Simulation summary

HfSiO4 in I41/amd by DFT-HSE06 => volume 10.8 Å^3/atom [experiment: volume = 10.73 Å³/atom (diffraction)]
Pd$_{19}$Ga$_{2}$Te$_{30}$Br$_{6}$ in P$\bar{1}$, no. 2 by r2SCAN+rVV10 => volume 25.8 Å^3/atom
Y$_{2}$Ge$_{3}$O$_{9}$ in P6$_{3}$/m, no. 176 by DFT-r2SCAN => volume 14.4 Å^3/atom
GdAg$_{7}$HgSn$_{3}$Te$_{4}$Se$_{8}$ in P1, no. 1 by DFT-r2SCAN => volume 29.7 Å^3/atom
Be$_{2}$TeSe in Pna2$_{1}$, no. 33 by DFT-HSE06 => volume 19.6 Å^3/atom
PbHg6Al8Te20 in I-4 by DFT-r2SCAN => volume 33.6 Å^3/atom
AcBiAl2O6 in Imm2 by DFT-HSE06 => volume 11.3 Å^3/atom
Ba$_{5}$BiO$_{7}$ in C2/m, no. 12 by r2SCAN+rVV10 => volume 20.4 Å^3/atom
KSc$_{2}$HfTaN$_{5}$ in R3m, no. 160 by r2SCAN+rVV10 => volume 12.3 Å^3/atom
Sc$_{2}$Hf$_{7}$N$_{10}$ in P$\bar{1}$, no. 2 by DFT-r2SCAN => volume 12.0 Å^3/atom
wurtzite zinc sulphide by r2SCAN+rVV10 => volume 19.4 Å^3/atom [experiment: volume = 19.81 Å³/atom (diffraction)]
ZrCu2As2 in P63/mmc by r2SCAN+rVV10 => volume 17.0 Å^3/atom
CsRb$_{3}$V$_{4}$F$_{12}$ in P6$_{3}$/mmc, no. 194 by r2SCAN+U => volume 15.3 Å^3/atom
Y$_{4}$GaSe$_{3}$ in Pm$\bar{3}$m, no. 221 by DFT-r2SCAN => volume 24.4 Å^3/atom
CaBeGe in P4/nmm, no. 129 by DFT-r2SCAN => volume 18.6 Å^3/atom
Ta2Te3O14 in P21/c by DFT-r2SCAN => volume 11.7 Å^3/atom
α-cobalt(II) sulfate by r2SCAN+U => volume 11.2 Å^3/atom [experiment: CoSO4 (Pnma): volume = 11.45 Å³/atom (diffraction)]
SiB6CP6 in R3m by r2SCAN+rVV10 => volume 11.4 Å^3/atom
ReTc$_{3}$O in P$\bar{3}$m1, no. 164 by DFT-r2SCAN => volume 13.5 Å^3/atom
CsNa$_{2}$CaPt$_{6}$B$_{2}$ in P6/mmm, no. 191 by DFT-r2SCAN => volume 18.3 Å^3/atom
Ta$_{8}$BiTe in I4mm, no. 107 by r2SCAN+rVV10 => volume 20.8 Å^3/atom
KHf$_{2}$N$_{3}$ in I4/mmm, no. 139 by DFT-PBEsol => volume 15.1 Å^3/atom
RbSn$_{2}$As$_{2}$ in C2/m, no. 12 by r2SCAN+rVV10 => volume 29.1 Å^3/atom
calcium ferrite-type strontium indate by DFT-r2SCAN => volume 13.3 Å^3/atom [experiment: volume = 13.10 Å³/atom (diffraction)]